Formula & Space group & Case & Functional & Remark & Result & experimental value \\
\hline
tetragonal BaTiO3 & - & -1% strain applied along the [100] axis & r2SCAN & doubtful & unit-cell parameter c 4.138 Å; shortest bond length from O to its first coordination sphere 1.819 Å & unstrained BaTiO3 (tetragonal, P4mm): a = 3.994, c = 4.022 Å (polycrystal, X-ray diffraction) \\
C54-TiSi2 & - & P = 12 GPa & PBEsol & without LO-TO splitting & highest optical phonon frequency at Γ 489 cm^-1 & - \\
w-BN & - & +0.75% (0001) biaxial strain & mBJ & - & electron effective mass m* 0.44 mₑ & - \\
Ca2AgGe & Amm2, #38 & - & PBE & doubtful: it includes the strain energy of another functional's geometry & heat of formation -0.4 eV/atom & - \\
cubic CsPbI3 & - & - & r2SCAN & - & hole effective mass (harmonic mean over directions) 0.155 mₑ & - \\
AgCu & P4/mmm & - & r2SCAN & - & heat of formation 0.1 eV/atom & - \\
ordered CuIn0.5Ga0.5O2 & P-3m1, #164 & - & PBE+D3 & - & lowest optical phonon frequency at Γ (imaginary shown as negative) 43.24 cm^-1 & - \\
CrPtAs & P-62m, #189 & - & PBE & - & net magnetic moment μ 1.1 μB/atom & - \\
PbRuO3 & Pm-3m, #221 & - & PBEsol & - & DOS within ~0.2 eV of E_F 0.590 states/eV per atom; spin polarization around the Fermi energy -1.76 %; maximum local spin moment 0.997 μB & - \\
olivine LiFePO4 & - & - & PBEsol & not the ground state & a-axis length 10.23 Å; b-axis lattice constant 5.965 Å; unit-cell parameter c 4.680 Å; crystallographic density D_x 3.669 g/cm^3; average nearest-neighbour interatomic distance 1.695 Å; shortest bond length from P to its first coordination sphere 1.533 Å & a = 10.332, b = 6.01, c = 4.692 Å (diffraction, on the paper's own axes), density 3.58 g/cm³ (triphylite, specific gravity) \\
wurtzite Si0.5Ge0.5 & P6_3mc, #186 & - & PET-MAD-S 1.6 (machine-learned potential) & - & energy per atom referenced to the Cm structure 25.21 meV/atom & - \\
ordered Sn0.25Ge0.75O2 & Cmmm, #65 & - & PBEsol & - & maximum distance from Ge to its first-shell neighbors 1.963 Å & - \\
SnO2 & P3221 & - & PBE & - & shear modulus (VRH average) 6.57 GPa; VRH Young's modulus 17.41 GPa; elastic tensor component C11 21.65 GPa; elastic tensor component C12 13.18 GPa; elastic tensor component C13 10.06 GPa & SnO2 (P42/mnm): shear modulus 101.7 GPa, Young's modulus 263 GPa (298 K) \\
LiCuTi4S8 & F-43m, #216 & - & PBE & - & heat of formation -1.3 eV/atom & - \\
YNbO4 & P-4m2, #115 & - & GW (G₀W₀@LDA) & - & calculated direct gap E_g,dir 3.261 eV & YNbO4 (C2/c): band gap 4.4 eV (transmittance) \\
TiSiC2 & R3m, #160 & +1% (0001) biaxial strain & WC & - & hole effective mass (harmonic mean over directions) 1.360 mₑ & - \\
TiO2 & C2/c, #15 & - & PBEsol & - & θ_D from the mean sound velocity 241.5 K & TiO2 (tetragonal): Debye temperature 760 K (single crystal) \\
B1 AgCl & - & sheared by +4.5% between the [001] and [110] axes & GW (G₀W₀@PBE) & - & calculated direct gap E_g,dir 4.403 eV & unstrained AgCl (Fm-3m): smallest direct gap 5.15 eV \\
ordered GaP0.25As0.75 & Pmm2, #25 & - & GFN1-xTB (tight binding) & - & cell volume per atom 24 Å3/atom & - \\
P2Pd & I4/mmm, #139 & - & PBE+D3(BJ) & - & heat of formation 0.1 eV/atom & - \\
TiFe2Rh2Pt3 & Ibam, #72 & - & PBE & - & maximum local spin moment 2.930 μB & - \\
L10 FePd & P4/mmm & - & r2SCAN & - & DOS within ~0.2 eV of E_F 0.619 states/eV per atom; ⟨v_F⟩ 5.256 10⁵ m/s; spin polarization around the Fermi energy -59.73 %; maximum local spin moment 3.225 μB & ordered moment 3.01 μB (for Fe, extrapolated from room temperature to 0 K, by neutron diffraction) \\
In2GaSb2Bi & Imm2 & -4.5% uniaxial strain along [001] & PBEsol & - & longitudinal stress in uniaxial tension (+) or compression (−) -1.431 GPa & - \\
MoS2 & - & sheet, uniaxially strained in-plane by +1.6%, normal to a shortest lattice vector, remaining dimensions unchanged & PBEsol & without LO-TO splitting & highest optical phonon frequency at Γ 469 cm^-1 & - \\
ordered InSb0.75P0.25 & P-43m, #215 & - & r2SCAN & - & lowest optical phonon frequency at Γ (imaginary shown as negative) 47.09 cm^-1 & - \\
CsLuScCAs & P4_2mc, #105 & - & PBEsol & - & electron effective mass m* 2.13 mₑ & - \\
Ga5AlN6 & Cm, #8 & - & PET-OMAD-S (machine-learned potential) & - & shear modulus (VRH average) 103.4 GPa; VRH Young's modulus 261.4 GPa; Hill-averaged Poisson ratio 0.265; calculated Vickers hardness (empirical relation) 15.61 GPa; longitudinal sound velocity v_l (polycrystalline) 7.549 km s⁻¹; speed of sound (shear waves, polycrystal) 4.271 km s⁻¹ & - \\
Nb5MoN6 & Amm2 & +2% uniaxial strain along [010] & rev-vdW-DF2 & - & DOS within ~0.4 eV of E_F 0.238 states/eV per atom & - \\
AsTe & Fm-3m & +1.6% uniaxial strain along [111] & PBEsol & - & strain energy per atom 0.418 meV/atom; longitudinal stress in uniaxial tension (+) or compression (−) 0.519 GPa & - \\
Si3CO8 & C2, #5 & +1.5% (001) biaxial strain & MACE-MPA-0 (machine-learned potential) & - & strain energy per atom 1.755 meV/atom; half-trace of the in-plane stress tensor (compression negative) 1.489 GPa & - \\
Ta4CN & P31m, #157 & +1% (0001) biaxial strain & SevenNet-0 (machine-learned potential) & - & cell volume per atom 14 Å3/atom & - \\
ordered PbZr0.5Ti0.5O3 & Pmm2, #25 & - & LDA & - & calculated direct gap E_g,dir 2.196 eV & - \\